Simulation summary

| compound | space group | case | functional | result | measured |
|---|---|---|---|---|---|
| NaNbSe2 | P6_3/mmc | - | PBEsol | a 3.515 Å; lattice constant c 14.92 Å; theoretical density 5.696 g cm⁻³; mean nearest-neighbour distance 2.683 Å | a = 3.476, c = 15.366 Å (diffraction) |
| magnesium oxide | - | biaxially strained by -1% in the (001) plane | rigid-ion Morse (force field) | V/N 9.4 A^3/atom | unstrained MgO (Fm-3m): volume = 9.34 Å³/atom (296 K, diffraction) |
| ZrAg | P4/nmm | on the lattice of TiAg | revPBE | mean density of states in a window of roughly ±0.2 eV centred on E_F 0.560 states/eV per atom; mean Fermi velocity ⟨v_F⟩ 4.199 10⁵ m/s | - |
| lithium fluoride | - | at a pressure of 12 GPa | WC | calculated minimum direct band gap 9.998 eV | LiF (Fm-3m) at ambient pressure: band gap = 13.7 eV (single crystal, optical absorption) |